Computed values

Compound & Space group & System & Functional & Remark & Result & expt. \\
\hline
PbCdSSe & R3m, No. 160 & at a pressure of 4 GPa & DFT-PBEsol & - & wavenumber of the lowest-lying optical phonon at the Brillouin zone centre (negative if imaginary) 75.08 cm^-1 & - \\
NiAs-type TiAs & P6$_3$/mmc, No. 194 & +1.6% equibiaxial strain in (0001), other strain components zero & DFT-r2SCAN & - & density of electronic states g(E) within roughly 0.2 eV on either side of the Fermi level 0.769 states/eV per atom; Fermi velocity averaged over the Fermi surface 3.048 10⁵ m/s; ΔE vs. the undeformed cell 6.968 meV atom⁻¹; mean in-plane stress σ$_∥$ (positive = tensile) 3.759 GPa & - \\
GeBi$_4$Te$_7$ & P$\bar{3}$m1, No. 164 & at a pressure of 4 GPa & vdW-DF2 & - & theoretical smallest valence-to-conduction band gap at the same k-point 0.444 eV & GeBi4Te7 (layered, alternating Bi2Te3 quintuple and GeBi2Te4 septuple layers, PbBi4Te7 type, P-3m1) at ambient pressure: band gap = 0.17 eV (single crystal, 23 K, ARPES) \\
PtPdNi$_2$ intermetallic & Cm, No. 8 & FM state & LAK & - & density of electronic states g(E) within roughly 0.2 eV on either side of the Fermi level 0.622 states/eV per atom; Fermi velocity averaged over the Fermi surface 3.896 10⁵ m/s; spin polarization around the Fermi energy -62.01 %; maximum local spin moment 1.051 μ_B & - \\
Ba$_2$Sr$_2$Sn$_3$Si$_5$ (barium strontium tin silicide) & Cm, No. 8 & -3% equibiaxial strain in (001), other strain components zero & DFT-r2SCAN & - & average distance from each atom to its closest neighbor 2.732 Å; min. Ba–1NN distance 3.121 Å; largest Ba–ligand distance in the first coordination shell 3.380 Å & - \\
BaCuZrO$_4$ (barium copper zirconium oxide) & I4mm, No. 107 & - & DFT-PBE & - & V/N 13.8 Å³/atom & - \\
Co3Ni2Si10 & C2/m & -2% uniaxial strain along [100] & GFN1-xTB (tight binding) & - & ΔE vs. the undeformed cell 2.300 meV atom⁻¹; σ (uniaxial, tension positive) -2.687 GPa & - \\
cubic perovskite PbZrO$_3$ & - & - & RPBE & - & theoretical band gap 2.54 eV & - \\
rutile SnO$_2$ & - & - & GW (G0W0@PBE) & - & theoretical band gap 2.44 eV & band gap = 3.47 eV (298 K) \\
La$_2$LuAl$_3$O$_9$ (lanthanum lutetium aluminum oxide) & Cmmm, No. 65 & at a pressure of 2.5 GPa & HSE06@PBE & - & theoretical band gap 5.02 eV & - \\
MgCd$_2$STe$_2$ & Imm2, No. 44 & +2% biaxial strain parallel to (100) & DFT-PBE & without LO-TO splitting & highest phonon wavenumber at q = 0 (without LO–TO splitting) 284 cm^-1 & - \\
MgTe (magnesium telluride) & P6$_3$/mmc, No. 194 & - & HSE06@PBE & - & theoretical band gap 1.31 eV & MgTe (phase not stated): band gap = 3.49 eV \\
Ga3AlAs4 & Amm2 & - & RPBE+D3 & - & electron effective mass 0.04 mₑ & - \\
In4PAsSb2 & P3m1 & -2.25% biaxial strain in the (0001) plane, other dimensions held & MACE-MPA-0+D3(BJ) (machine-learned potential) & - & ΔE vs. the undeformed cell 12.13 meV atom⁻¹; mean in-plane stress σ$_∥$ (positive = tensile) -2.943 GPa & - \\
B1 ZrN & - & - & DFT-PBEsol & - & lattice constant a 4.552 Å; ρ$_{calc}$ 7.409 g/cm³; average distance from each atom to its closest neighbor 2.276 Å & a = 4.577 Å (fcc), density = 7.32 g/cm³ (fcc) \\
Zn2TeS & P4/mmm & - & DFT-PBE & - & V/N 20.5 Å³/atom & - \\
WReSe$_4$ (tungsten rhenium selenide) & - & nanosheet, under an in-plane biaxial strain of +1.2% & DFT-PBEsol & - & density of electronic states g(E) within roughly 0.2 eV on either side of the Fermi level 0.264 states/eV per atom; ΔE vs. the undeformed cell 4.246 meV atom⁻¹; mean in-plane 2D stress (positive = tensile) 1.766 N/m & - \\
ZrGeO$_4$ & Pmn2$_1$, No. 31 & - & SevenNet-0+D3(BJ) (machine-learned potential) & - & enthalpy of formation -2.52 eV per atom & - \\
HfZrS$_3$Se & P3m1, No. 156 & under uniaxial strain of +1% in the [0001] direction & MACE-MPA-0+D3(BJ) (machine-learned potential) & - & wavenumber of the lowest-lying optical phonon at the Brillouin zone centre (negative if imaginary) 22.11 cm^-1 & - \\
Ge$_2$In$_2$STe$_4$ & Cm, No. 8 & - & DFT-PBEsol & - & density of electronic states g(E) within roughly 0.2 eV on either side of the Fermi level 0.302 states/eV per atom & - \\
WMoSi2C4 & P3m1 & -1% biaxial strain in the (0001) plane & DFT-PBEsol & - & density of electronic states g(E) within roughly 0.2 eV on either side of the Fermi level 0.412 states/eV per atom; ΔE vs. the undeformed cell 3.609 meV atom⁻¹; mean in-plane stress σ$_∥$ (positive = tensile) -4.456 GPa & - \\
WC-type VN & - & - & PET-MAD-S 1.6 (machine-learned potential) & - & C44 240.8 GPa; VRH Poisson's ratio 0.163; aggregate compressional wave velocity V$_P$ 10.11 km s⁻¹; transverse sound velocity v$_t$ of the polycrystalline aggregate 6.414 km s⁻¹; elastic-constant Debye temperature T$_D$ 1027 K & VN (Fm-3m): Poisson's ratio = 0.256 (film, VRH average of measured elastic constants); VN (NaCl type, Fm-3m): Debye temperature = 527 K (298 K, diffraction, X-ray Debye-Waller factors) \\
Sr$_2$MgB$_2$O$_6$ & C2/m, No. 12 & +0.75% biaxial strain parallel to (010) & MACE-MPA-0 (machine-learned potential) & - & ΔE vs. the undeformed cell 0.830 meV atom⁻¹; mean in-plane stress σ$_∥$ (positive = tensile) 1.455 GPa & - \\
Mg$_3$Ni$_3$As$_4$ (magnesium nickel arsenide) & P$\bar{4}$3m, No. 215 & - & DFT-PBE & - & V/N 19.2 Å³/atom & - \\